Simulation summary

According to LDA (VWN), NiAs-type chromium monoarsenide has a net moment of 1.1 μB per atom. Measurements on CrAs (zincblende, F-43m) find a saturation moment per atom of 1.5 μB (film, 300 K, epitaxial on GaAs(001), field in plane, SQUID magnetometry).
According to PBE, Hg3MgS6Zn2 [P3m1, trigonal] (-2.25% uniaxial strain along [0001]) has a lattice constant a of 4.091 Å, a lattice constant c of 19.63 Å, a density of 5.538 g/cm³, a mean distance to the nearest neighbour of 2.441 Å, a shortest distance from Zn to its first shell of neighbours of 2.332 Å and a longest distance from Zn to its first shell of neighbours of 2.449 Å.
At the rVV10 level, CuH4NiO4 [P-1, triclinic] shows a lattice constant a of 3.259 Å, a lattice constant b of 4.591 Å, a lattice constant c of 5.484 Å, a density of 3.889 g/cm³ and a mean distance to the nearest neighbour of 1.188 Å.
According to AM05, Al2LuO6Y [Imm2, orthorhombic] (on the lattice of LaYAl2O6) has a computed band gap of 4.2 eV.
At the SevenNet-l3i5 (machine-learned potential) level, HfTa2ZrSi4 [Pmm2] (+2% biaxial strain in the (001) plane) (remark: doubtful: it relaxed to a cell whose proportions differ from the given one's by over 8%) shows a volume of 18 Å³ per atom.
According to PET-OMat-S (machine-learned potential), Lu2O6ScY [R3, rhombohedral] (-1% biaxial strain in the (11-20) plane) has an energy relative to the unstrained cell of 2.029 meV/atom and a mean in-plane stress, positive in tension of -2.326 GPa.
According to SevenNet-l3i5 (machine-learned potential), GeMg2N4Si [Pc, monoclinic] (remark: without LO-TO splitting) has a top optical phonon of 842 cm⁻¹.
According to PBE, FeGaO3 [R32, rhombohedral] (+2.4% biaxial strain in the (11-20) plane) (remark: not the ground state) has a strain normal to the (11-20) plane of -2.087 %.
At the PET-OMat-S (machine-learned potential) level, Ge3Si7Sn4 [Imm2, orthorhombic] shows a volume of 25 Å³ per atom.
At the PBE level, ordered Zr0.5Ti0.5Si [Pmmm, orthorhombic] (at 9 GPa) shows a density of states within about 0.2 eV of the Fermi level of 0.494 states/eV per atom and a mean Fermi velocity of 5.074 10⁵ m/s.
At the PET-OMat-S+D3(BJ) (machine-learned potential) level, In3N8V3 [P-6, hexagonal] (-2.4% biaxial strain in the (0001) plane, other dimensions held) shows an energy relative to the unstrained cell of 12.46 meV/atom and a mean in-plane stress, positive in tension of -5.773 GPa.
At the rev-vdW-DF2 level, SrGeCl4 [P4/nmm] shows a volume of 25 Å³ per atom.
At the rigid-ion Morse (force field) level, TiO2 (titanium(IV) oxide) [P3121, trigonal] shows a volume of 19 Å³ per atom. In the lab, TiO2 (P42/mnm) shows a volume of 10.41 Å³/atom (diffraction).
At the PBEsol level, ordered Mg0.5Cd0.5F2 [Cmmm, orthorhombic] (-0.5% biaxial strain in the (001) plane) shows an energy relative to the unstrained cell of 0.452 meV/atom and a mean in-plane stress, positive in tension of -0.703 GPa.
According to PBEsol, rock-salt InN [Fm-3m] (+1.5% uniaxial strain along [001]) (remark: without LO-TO splitting) has a top optical phonon of 294 cm⁻¹. In experiments on InN (F-43m), the highest zone-centre phonon is 457 cm⁻¹ (film, Raman scattering).
At the PBEsol+SOC level, cubic lanthanum gallium oxide (at 2 GPa) shows a computed smallest direct gap of 3.489 eV. As measured, LaGaO3 (orthorhombic perovskite, Pnma) at ambient pressure has a band gap of 4.4 eV.